According to vdW-DF2, Ba3InS4Cl [I4/mcm] has a lattice parameter a of 8.604 angstrom and a unit-cell parameter c of 14.863 angstrom. In experiments on Ba3InS4Cl (I4/mcm), a = 8.361, c = 14.381 Å (296 K, diffraction). According to r2SCAN0, filled skutterudite Ru4CeP12 has a lattice parameter a of 8.010 angstrom. When it is measured, a = 8.038 Å (filled skutterudite). At the BEEF-vdW level, LaCoGe3 (lanthanum cobalt germanide) [I4mm] shows a lattice parameter a of 4.386 angstrom and a unit-cell parameter c of 9.958 angstrom. Experiment gives it a = 4.351, c = 9.872 Å (tetragonal BaNiSn3 type, 300 K, powder X-ray diffraction). At the optB86b-vdW level, Zr2Ag [I4/mmm] shows a lattice parameter a of 3.232 angstrom and a unit-cell parameter c of 12.020 angstrom. Experiment gives it a = 3.246, c = 12.004 Å (MoSi2 type). At the revPBE+D3 level, LaCuOTe [P4/nmm] shows a lattice parameter a of 4.135 angstrom and a unit-cell parameter c of 9.095 angstrom. As measured, it has a = 4.181, c = 9.344 Å. According to vdW-DF-cx, matlockite-type SrClF [P4/nmm] has a lattice parameter a of 4.099 angstrom and a unit-cell parameter c of 6.938 angstrom. As measured, it has a = 4.129 Å (PbFCl type). At the HSE06+D3 level, B-type Sm2O3 shows a lattice parameter a of 14.021 angstrom, a lattice parameter b of 3.589 angstrom, a unit-cell parameter c of 8.765 angstrom and a beta of 99.67 deg. Measurements on Sm2O3 (C2/m) find a = 14.16, b = 3.621, c = 8.84 Å (powder X-ray diffraction, on the paper's own axes). According to PBE0, fcc Rh has a lattice parameter a of 3.780 angstrom. Experiment gives it a = 3.8 Å (fcc, 298 K). At the r²SCAN level, Th3P4-type Nd3Te4 shows a lattice parameter a of 9.558 angstrom. Experiment gives Nd3Te4 (I-43d) a = 9.43 Å (Th3P4 type). According to r²SCAN, scacchite (MnCl2) [R-3m] has a lattice parameter a of 3.685 angstrom and a unit-cell parameter c of 18.222 angstrom. In the lab, it shows a = 3.711, c = 17.59 Å (scacchite, 298 K, X-ray diffraction). At the DFT-LDA level, NiTi austenite shows a lattice parameter a of 2.938 angstrom. Experimentally, it has a = 3.015 Å (B2, 298 K). According to r2SCAN+U, beta-FeNaO2 has a lattice parameter a of 5.693 angstrom, a lattice parameter b of 7.106 angstrom and a unit-cell parameter c of 5.373 angstrom. Experiment gives FeNaO2 (Pna21) a = 5.672, b = 7.136, c = 5.377 Å (diffraction, on the paper's own axes). According to vdW-DF-cx, AgAuTe4 (silver gold telluride) [P2/c] has a lattice parameter a of 8.863 angstrom, a lattice parameter b of 4.370 angstrom, a unit-cell parameter c of 10.169 angstrom and a beta of 124.43 deg. Experimentally, AgAuTe4 (P2/c) has b = 4.478 Å (X-ray structure refinement, on the paper's own axes). According to OFR2, marcasite-type OsSb2 has a lattice parameter a of 5.943 angstrom, a lattice parameter b of 6.689 angstrom and a unit-cell parameter c of 3.223 angstrom. Experimentally, it has a = 5.938, b = 6.696, c = 3.204 Å (298 K, diffraction, on the paper's own axes). At the revPBE+D3 level, C15 Cu2Mg shows a lattice parameter a of 6.847 angstrom. In experiments on Cu2Mg (Fd-3m), a = 7.03 Å (C15 (Cu2Mg type)). According to optB86b-vdW, InSb2S4Cl [C2/m] has a lattice parameter a of 19.888 angstrom, a lattice parameter b of 3.872 angstrom, a unit-cell parameter c of 11.458 angstrom and a beta of 118.41 deg. Experimentally, it has a = 19.877, b = 3.852, c = 11.484 Å (293 K, X-ray diffraction, on the paper's own axes). According to r2SCAN0, half-Heusler LiCdP [F-43m] has a lattice parameter a of 6.071 angstrom. Experiment gives it a = 6.087 Å (experimental value quoted from Pearson's Handbook). At the revPBE+D3 level, A15 IrCr3 shows a lattice parameter a of 4.606 angstrom. Measurements on it find a = 4.668 Å (diffraction). At the rev-vdW-DF2 level, TlCuSe2 [I-42d] shows a lattice parameter a of 5.921 angstrom and a unit-cell parameter c of 11.932 angstrom. Experiment gives it a = 5.844, c = 11.65 Å (chalcopyrite, 298 K, low-temperature form). According to HSE, Cs2Hg6S7 (cesium mercury sulfide) [P42nm] has a lattice parameter a of 14.194 angstrom and a unit-cell parameter c of 4.214 angstrom. As measured, it has a = 14.063, c = 4.189 Å (215 K, diffraction). According to revPBE+D3, Ba2ZnV2O8 (barium zinc vanadium oxide) [P21/c] has a lattice parameter a of 7.931 angstrom, a lattice parameter b of 16.197 angstrom, a unit-cell parameter c of 6.199 angstrom and a beta of 90.38 deg. At the r2SCAN+rVV10 level, Heusler GaVNi2 shows a lattice parameter a of 5.724 angstrom. When GaVNi2 (Fm-3m) is measured, a = 5.806 Å (diffraction). According to AM05, MnP-type CrAs has a lattice parameter a of 5.612 angstrom, a lattice parameter b of 3.201 angstrom and a unit-cell parameter c of 6.097 angstrom. Experiment gives it a = 5.652, b = 3.465, c = 6.209 Å (powder X-ray diffraction, on the paper's own axes). According to DFT-LDA, CTGS (TaGa3Ca3Si2O14) has a lattice parameter a of 7.982 angstrom and a unit-cell parameter c of 4.920 angstrom. Experimentally, TaGa3Ca3Si2O14 (P321) has a = 8.11, c = 4.983 Å (single crystal, single-crystal X-ray diffraction).